DFT results

## stannite-type Cu2HgSnS4, Pb dopant on a Cu site, 1 in 8
HSE results
calculated widest gap near the Fermi level: 0.616 eV
calculated gap between filled and empty levels: 0.000 eV
measured: undoped Cu2HgSnS4 (I-42m): band gap 0.9 eV (powder, diffuse reflectance)

## orthorhombic AgInSe2, (100) facet, 7.3 Å film
GGA-PBEsol results
ionization potential: 5.77 eV